Simulation summary

ordered Sn0.25Ge0.75 (#186), neutral point defect Sn_Ge (next to 1 Ge and 3 Sn), periodic cell with 32 atoms / DFT (PBEsol) / DOS near EF (about ±0.4 eV): 0.115 states/eV per atom
Ge2Ru2Th (#139), neutral point defect V_Ru, periodic cell with 25 atoms / DFT (r2SCAN) / DOS near EF (about ±0.4 eV): 0.492 states/eV per atom
FeKLaO6Ta (#99), neutral point defect V_O (site 2 of 4), periodic cell with 30 atoms / DFT (PBEsol) (remark: not the ground state) / DOS near EF (about ±0.4 eV): 0.272 states/eV per atom / spin polarization near the Fermi level: -76.13 % / total spin magnetic moment of the cell: 11.12 μB / max. atomic spin moment ms: 3.395 μB
NbRu2Ti (#225), neutral point defect V_Ti, periodic cell with 32 atoms / DFT (PBE) / DOS near EF (about ±0.4 eV): 0.607 states/eV per atom
orthorhombic Ni2Si / DFT (PBE) / DOS near EF (about ±0.4 eV): 0.419 states/eV per atom
ordered GaP0.5Sb0.5 (#160), neutral point defect H_i, periodic cell with 28 atoms / DFT (PBE) / DOS near EF (about ±0.4 eV): 0.131 states/eV per atom
S2Se2TaW (#187), point defect Bi_Se, 1 in every 8 substituted / rev-vdW-DF2 (remark: doubtful) / DOS near EF (about ±0.4 eV): 0.474 states/eV per atom
Ga2NP (#156) / SCAN / DOS near EF (about ±0.4 eV): 0.058 states/eV per atom
Mo3Te8Ti (#6), point defect Bi_Te (site 3 of 8), Bi doping level: 12.5% / r2SCAN+D3(BJ) / DOS near EF (about ±0.4 eV): 0.511 states/eV per atom
AlCuIr (#47), neutral point defect V_Al, periodic cell with 24 atoms / DFT (PBEsol) / DOS near EF (about ±0.4 eV): 0.428 states/eV per atom
bcc Li / DFT-LDA / DOS near EF (about ±0.4 eV): 0.491 states/eV per atom / polycrystalline shear modulus in the Voigt-Reuss-Hill approximation: 4.17 GPa / modulus of elasticity (Hill average): 11.46 GPa / single-crystal elastic constant C11: 15.96 GPa / single-crystal elastic constant C12: 14.92 GPa / single-crystal elastic constant C44: 11.51 GPa [lab value: shear modulus = 4.3 GPa (bcc), Young's modulus = 11.7 GPa (bcc), C11 = 13.5 GPa (bcc, 298 K), C12 = 11.28 GPa (single crystal, 300 K), C44 = 9.6 GPa (single crystal)]
C3GeSi4 (#38), neutral point defect Cu_i, periodic cell with 32 atoms / optB86b-vdW / DOS near EF (about ±0.4 eV): 0.144 states/eV per atom
Nb3Ir (Pm-3n) / BLYP / DOS near EF (about ±0.4 eV): 0.808 states/eV per atom
CMoNNb (#156), point defect O_C, O doping level: 25% / PW91 / DOS near EF (about ±0.4 eV): 0.423 states/eV per atom
L12 PtNi3 (Pm-3m), Ag substituting for Pt, 25% Ag / vdW-DF-cx / DOS near EF (about ±0.4 eV): 1.508 states/eV per atom / spin polarization near the Fermi level: -57.57 % / total spin magnetic moment of the cell: 9.041 μB / max. atomic spin moment ms: 0.672 μB
AlVC2 (P3m1), Zn substituting for Al (4-fold site), under +2% of biaxial strain in the (0001) plane (on the ordered crystal's own axes), 25% Zn / DFT (PBEsol) / DOS near EF (about ±0.4 eV): 0.375 states/eV per atom